At the DFT-PBE level, CdHgSSe in P3m1 shows a formation energy of -0.4 eV per atom.
According to DFT-PBEsol, Pb2SnS2Se in Imm2 (uniaxial strain ε = +1% along [100]) has a volume of 26 Å³ per atom.
Measurements on Ag3CuS2 (jalpaite, I41/amd) find a density of 6.827 g/cm³ (calculated from X-ray cell). At the DFT-PBEsol level, Ag3CuS2 in Ibam shows a lattice constant a of 7.328 Å, a lattice constant b of 10.82 Å, a lattice constant c of 6.012 Å, a density of 6.285 g/cm³ and a mean distance to the nearest neighbour of 2.336 Å.
According to DFT-PBEsol, Sn4S7Te in R3m (biaxial ε∥ = -1%, (0001) plane) has an energy relative to the unstrained cell of 1.506 meV/atom and a mean in-plane stress, positive in tension of -0.833 GPa.
At the PBE+D3 level, Rb3HI2 in P4/mmm shows a mean electron effective mass of 0.46 electron masses.
As measured, PVO4 (Cmcm) has an ordered moment of 0.8 μB (for V, 2 K, neutron powder diffraction). At the DFT-HSE06 level, CrVO4-type PVO4 in Cmcm (ferromagnetic order) shows a largest spin moment on one atom of 1.887 μB.
According to rSCAN, 2H-SiC in P6_3mc (biaxial ε∥ = -0.75%, (0001) plane) has an energy relative to the unstrained cell of 2.382 meV/atom and a mean in-plane stress, positive in tension of -4.910 GPa.
Measurements on SrCl2 (Fm-3m) find a band gap of 7.5 eV. At the HSE06@PBE level, SrCl2 in P4_2/mnm shows a calculated smallest direct gap of 6.556 eV.
Measurements on Nb (Im-3m) find a shear modulus of 36.7 GPa (bcc), a Young's modulus of 100 GPa (bcc), a C11 of 246 GPa (single crystal, 298 K, adiabatic), a C12 of 134.5 GPa (bcc, single crystal, 300 K, adiabatic), a C44 of 28.7 GPa (bcc, 298 K) and a Poisson's ratio of 0.38. At the GFN1-xTB (tight binding) level, body-centered cubic Nb shows a shear modulus (Hill average) of 35.39 GPa, a Young's modulus (Hill average) of 94.98 GPa, an elastic constant C11 of 141.3 GPa, an elastic constant C12 of 79.66 GPa, an elastic constant C44 of 38.82 GPa and a Poisson's ratio (Hill average) of 0.342.
At the WC level, GdYPt2Bi2 in R3m shows a largest spin moment on one atom of 6.976 μB.
Experiment gives S (Fddd) a highest zone-centre phonon of 477 cm⁻¹ (the highest of the modes with A_g symmetry, below 20 K, by vibrational spectroscopy). According to vdW-DF-cx, S in P3_121 (remark: without LO-TO splitting) has a highest zone-center phonon frequency of 450 cm⁻¹.
At the PBE+D3(BJ) level, Mg3Se2Te in P-3m1 shows a volume of 22 Å³ per atom.
At the MACE-MPA-0 (machine-learned potential) level, Pb2HfTiO6 in P4mm (remark: without LO-TO splitting) shows a highest zone-center phonon frequency of 776 cm⁻¹.
At the PBE0@PBE level, GeSi3O8 in Immm (+4.5% shear strain between [010] and [100]) shows a calculated band gap of 6.6 eV.
According to DFT (LDA), MnPtAs in F-43m (cell parameters taken from MnPtSb) has a calculated band gap of 0.0 eV.
According to MACE-MPA-0 (machine-learned potential), Sn2SiGeTe8 in Pmmm (remark: doubtful: it relaxed to a cell whose proportions differ from the given one's by over 8%) has a lowest optical phonon at the zone centre (negative if imaginary) of -83.11 cm⁻¹.